At the HSE06 level, V4N (space group Pm-3m) (remark: doubtful: it includes the strain energy of another functional's geometry) shows a formation energy per atom of -0.55 eV atom⁻¹.
According to HSE03, Co2LuAs2 (space group I4/mmm, tetragonal) has a net magnetization of 0.38 μB per atom.
At the r2SCAN level, CdMgSe2 (space group P4/mmm, tetragonal) shows a bulk modulus B0 of 69 GPa.
At the rVV10 level, CBrN (space group Imm2) shows a hole effective mass (harmonic mean over directions) of 1.379 m0.
At the LDA level, C8H10P2 (space group P2_1/c, monoclinic) shows a computed VBM–CBM gap of 3.36 eV.
At the PBEsol level, fluorite-type SnO2 shows a bulk modulus B0 of 209 GPa. Measurements on SnO2 (P42/mnm) find a bulk modulus of 205 GPa.
At the PBEsol level, Cd2Ag4SiGeS8 (space group Pm, monoclinic) shows a hole effective mass (harmonic mean over directions) of 0.568 m0.
According to SOGGA, ScGe3 (space group Cmcm, orthorhombic) (remark: doubtful: it includes the strain energy of another functional's geometry) has a formation energy per atom of -0.51 eV atom⁻¹.
At the rev-vdW-DF2 level, CdSn2O2I2 (space group C2/m) shows an electron band mass of 0.38 m0.
At the vdW-DF-C09 level, NbKO3 (space group Pm-3m, cubic) shows a mean atomic volume of 12.7 Å³ per atom. Experiment gives NbKO3 (P4mm) a volume of 12.98 Å³/atom (diffraction).
According to LDA, NiCo5Fe2 (space group I4/mmm, tetragonal) (-2% uniaxial strain along [001]) has a density of states N(E) averaged over approximately EF ± 0.2 eV of 1.333 states/eV per atom, a spin polarization near the Fermi level of -15.62 %, a maximum site-projected spin moment of 2.309 Bohr magnetons, a magnetocrystalline anisotropy energy (MAE, easy axis positive) of -0.031 meV per atom, a magnetocrystalline anisotropy energy density (positive for an easy axis) of -0.494 MJ/m³ and an orbital contribution to the magnetic moment of the most magnetic element of 0.050 Bohr magnetons.
At the GAM level, FeMn3Hf2 (space group R-3m, rhombohedral) shows a density of states N(E) averaged over approximately EF ± 0.2 eV of 0.946 states/eV per atom, a spin polarization near the Fermi level of 54.30 % and a maximum site-projected spin moment of 1.791 Bohr magnetons.
At the AM05 level, NbPt7 (space group Fm-3m) shows a mean atomic volume of 15.2 Å³ per atom.
At the MACE-MPA-0 (machine-learned potential) level, CdSnSSe (space group P2/m, monoclinic) (remark: without LO-TO splitting) shows a highest phonon wavenumber at q = 0 (without LO–TO splitting) of 189 cm-1.
At the PBE0@PBE level, W2S2SeTe (space group P3m1, trigonal) (-2% biaxial strain in the (0001) plane) shows a computed VBM–CBM gap of 1.86 eV.
According to r2SCAN, HfSeH2 (space group R3m, rhombohedral) has a formation energy per atom of -0.87 eV atom⁻¹.